Er$_{4}$FeLi in F$\bar{4}$3m was studied in PBE, where its volume equals 24.8 Å^3/atom. Ti3Sn in Cmcm (+1% uniaxial strain along [010]) was studied in PBEsol, where its volume equals 17.4 Å^3/atom. AlIn$_{2}$N$_{2}$Sb in P3m1 was studied in PET-OMat-S (machine-learned potential), where its volume equals 18.9 Å^3/atom. ZnSe in P6422 was studied in Stillinger-Weber (force field), where its volume equals 21.6 Å^3/atom. In the lab, ZnSe (F-43m) shows a volume of 22.55 Å³/atom (diffraction). Within SevenNet-0 (machine-learned potential), Ga3AlO6 in Cm (at 2 GPa) is found to have a volume of 10.5 Å^3/atom. Within PBE+D3(BJ), stannic oxide in P6$_{3}$mc is found to have a volume of 13.3 Å^3/atom. As measured, SnO2 (P42/mnm) has a volume of 11.91 Å³/atom (diffraction). Al$_{4}$P$_{3}$Sb in P$\bar{4}$3m (+2% [001] uniaxial strain) was studied in PBEsol, where its volume equals 22.6 Å^3/atom. N$_{5}$Nb$_{3}$Ta$_{2}$ in C2/m (at p = 4 GPa) was studied in r²SCAN, where its volume equals 10.6 Å^3/atom.